Calculated properties

When SnGeSe4 [C2/m] (biaxial ε_∥ = +0.75%, (100) plane) is calculated with rVV10, the volume per atom is 25.3 A^3/atom. When SiC [P-6m2] (+1% [11-20] uniaxial strain) is calculated with vdW-DF3-opt1, the volume per atom is 13.7 A^3/atom. Experimentally, unstrained SiC (R3m) has a volume of 10.33 Å³/atom (diffraction). We ran r²SCAN on La2Pd2GaAs [P-6m2] and found that its volume per atom is 23.0 A^3/atom. We ran SevenNet-0 (machine-learned potential) on YHfCu2 [P4/mmm] and found that its volume per atom is 18.8 A^3/atom. When TiO2 [I4/mmm] is calculated with r²SCAN, the volume per atom is 25.0 A^3/atom. In the lab, TiO2 (P42/mnm) shows a volume of 10.38 Å³/atom (diffraction). We ran optB88-vdW on Al2Se5 [C2/m] and found that its volume per atom is 25.4 A^3/atom. When MgTi3N [Pm-3m] is calculated with SevenNet-0 (machine-learned potential), the volume per atom is 14.8 A^3/atom. When Rh2FeGa [P4/mmm] is calculated with HSE06, the volume per atom is 13.5 A^3/atom. When MgCdS2 [I-42d] is calculated with LDA+U, the volume per atom is 22.8 A^3/atom. When Mg3CdSe4 [Cmmm] is calculated with r²SCAN, the volume per atom is 21.1 A^3/atom. When AgAlS2 [P42/m] is calculated with PBEsol+D3(BJ) (remark: doubtful: it relaxed to a cell whose proportions differ from the given one's by over 8%), the volume per atom is 22.9 A^3/atom. As measured, AgAlS2 (P3m1) has a volume of 18.14 Å³/atom (diffraction). We ran rVV10 on HfW2O8 [P-3m1] (remark: doubtful: it relaxed to a cell whose proportions differ from the given one's by over 8%) and found that its volume per atom is 16.1 A^3/atom. When MgBeGe2Sb4 [I-4] is calculated with PBEsol, the volume per atom is 27.9 A^3/atom. When MgCd2S2Se [Imm2] (under 2 GPa) is calculated with r²SCAN, the volume per atom is 24.8 A^3/atom. We ran r²SCAN+rVV10 on ReNiB2 [Amm2] and found that its volume per atom is 9.0 A^3/atom. When CuGa4AlTe8 [P-42m] is calculated with LDA, the volume per atom is 28.3 A^3/atom. We ran vdW-DF3-opt1 on CsNaSe [P-6m2] and found that its volume per atom is 34.6 A^3/atom. When CsNaSe (P4/nmm) is measured, the volume is 33.56 Å³/atom (diffraction). When Hf4SnPbAs6 [I-42m] is calculated with PBEsol, the volume per atom is 20.0 A^3/atom. We ran MACE-MPA-0 (machine-learned potential) on ZrSi3CGe3 [R3m] and found that its volume per atom is 19.8 A^3/atom. We ran PBEsol+D3(BJ) on Rb2SCl6 [Fm-3m] (+0.5% [111] uniaxial strain) and found that its volume per atom is 24.7 A^3/atom. We ran HSE06 on L12-ordered Au3Cu and found that its volume per atom is 16.3 A^3/atom. When Au3Cu (Pm-3m) is measured, the volume is 17.07 Å³/atom (diffraction). When Rb2ThCl4IBr [Cm] is calculated with PET-OMat-S (machine-learned potential), the volume per atom is 39.2 A^3/atom. We ran r²SCAN+D3(BJ) on In2Bi2Se5 [P-3m1] (biaxial ε_∥ = -1.5%, (0001) plane) and found that its volume per atom is 26.8 A^3/atom. We ran PET-OMAD-S (machine-learned potential) on Lu10CuAu [I4/mmm] (-1.2% [001] uniaxial strain) and found that its volume per atom is 24.9 A^3/atom.